Simulation summary

* beta-Si3N4, (0001) in-plane biaxial strain of -0.8%: GGA-PBEsol lowest zone-center optical phonon frequency (negative if imaginary) 168.4 cm⁻¹, mean electronic dielectric constant ε∞ 4.292; vs observed: unstrained Si3N4 (P63/m): electronic permittivity 4
* TiVSiGe (space group Pmm2, orthorhombic), (001) in-plane biaxial strain of +3.6%: r²SCAN (remark: doubtful: it relaxed to a cell whose proportions differ from the given one's by over 8%) calculated bandgap 0.00 eV
* rhombohedral BaTiO3, (0001) in-plane biaxial strain of +4.5%: WC total energy per atom referenced to zero strain 44.54 meV/atom, mean biaxial stress (tension positive) 11.36 GPa
* Ge2SiC (space group P-6m2, hexagonal): r2SCAN+rVV10 Fermi velocity averaged over the Fermi surface 4.071 10⁵ m/s
* Pb2Si (space group Imm2, orthorhombic), +0.75% [100] uniaxial strain: LAK atomic volume 36.4 A^3/atom
* Li2Fe3TeO8 (space group P63mc), +2.25% biaxial strain in the (0001) plane, other dimensions held: GGA-PBE (remark: doubtful) N(E) within ~0.4 eV of EF 0.470 states/eV per atom, total energy per atom referenced to zero strain 6.785 meV/atom
* ordered Mo0.5W0.5O3 (space group P4mm, tetragonal), -3.6% [110] uniaxial strain: HSE06@PBE (remark: doubtful: the cells may differ in a second way, such as a distortion that only some of them made, so their differences needn't come from the stated change) calculated direct band gap 1.231 eV
* LiInO2 (space group R-3m, rhombohedral), +0.75% [0001] uniaxial strain: LAK total energy per atom referenced to zero strain 0.185 meV/atom, σ (uniaxial, tension positive) 0.875 GPa
* rock-salt ScSb (space group Fm-3m, cubic), -1% [001] uniaxial strain: SevenNet-0 (machine-learned potential) atomic volume 25.7 A^3/atom; vs observed: unstrained ScSb (Fm-3m): volume 24.87 Å³/atom (diffraction)
* Ag3SBr (space group Fmm2, orthorhombic): r²SCAN atomic volume 22.4 A^3/atom
* ordered Hf0.5Ti0.5Se3, two-dimensional structure, keeping the HfTiS6 lattice: GGA-PBEsol (remark: doubtful) work function φ 5.11 eV
* ordered In0.5Ga0.5Te (space group P-6m2, hexagonal): PBE+D3(BJ) E_f -0.27 eV/atom
* Na3As-type Na3Sb: PBEsol+D4 atomic volume 28.4 A^3/atom; vs observed: volume 29.48 Å³/atom (diffraction)
* antiperovskite La3AlC, (001) in-plane biaxial strain of +1.5%: r²SCAN N(E) within ~0.2 eV of EF 0.608 states/eV per atom
* delta-Al3Ni2 (space group P-3m1): EAM (force field) atomic volume 15.7 A^3/atom
* WMn (space group Pm-3m, cubic): GGA-PBE (remark: doubtful; without LO-TO splitting) highest Γ-point phonon frequency 126 cm⁻¹
* Li2PdO2 (space group Immm), -2.25% uniaxial strain along [010]: GGA-PBEsol ε(0) 12.3
* HfTiN (space group Cmmm), -3% uniaxial strain along [010], other dimensions held: GGA-PBEsol ⟨dNN⟩ 2.099 angstrom, shortest N nearest-neighbour distance 2.086 angstrom, distance from nitrogen to the furthest atom in its first coordination sphere 2.172 angstrom
* Ti7NiSi8 (space group Pm, monoclinic): SevenNet-l3i5 (machine-learned potential) compression modulus 154 GPa
* Cd4SSe2Te (space group P3m1, trigonal): PET-MAD-S 1.6 (machine-learned potential) atomic volume 29.4 A^3/atom
* zinc-blende GaBi (space group F-43m): PBE+SOC atomic volume 34.8 A^3/atom
* Ta3Ge4Si2 (space group C222, orthorhombic), +2% [001] uniaxial strain: r²SCAN atomic volume 15.7 A^3/atom
* BiAlO3 (space group R3m), at 2.5 GPa: PBEsol+D3(BJ) harmonic average of the effective mass of holes over crystal directions 1.382 m_0
* rutile SnO2, (110) in-plane biaxial strain of +2.4%: GGA-PBE atomic volume 13.1 A^3/atom; vs observed: unstrained SnO2 (P42/mnm): volume 11.91 Å³/atom (diffraction)
* ordered Ga0.875Al0.125As (space group P3m1, trigonal): WC calculated direct band gap 0.576 eV
* TaNbSb2 (space group Imm2): GGA-PBEsol E_f -0.04 eV/atom
* Li2TaNbO6 (space group Fm-3m, cubic), at p = 7.5 GPa: LDA calculated direct band gap 1.994 eV
* Mg3CdZn2O6 (space group Cm, monoclinic), (001) in-plane biaxial strain of +2%: GGA-PBE (remark: doubtful) harmonic average of the effective mass of holes over crystal directions 0.969 m_0
* CdMgZn2Se4 (space group P-42m, tetragonal): GGA-PBE (remark: doubtful) mean electronic dielectric constant ε∞ 6.666, directionally averaged long-wavelength refractive index 2.582
* ordered Ta3Ge0.5Si0.5 (space group Pm-3, cubic), (110) in-plane biaxial strain of -0.5%: GGA-PBEsol atomic volume 16.4 A^3/atom
* ordered NiGe0.25Si0.75 (space group R3, rhombohedral), (0001) in-plane biaxial strain of -1%: GGA-PBEsol strain component in the direction normal to (0001) 1.129 %
* Pb6SnSe7 (space group I4/mmm, tetragonal), +2% [001] uniaxial strain: MACE-MPA-0 (machine-learned potential) atomic volume 30.3 A^3/atom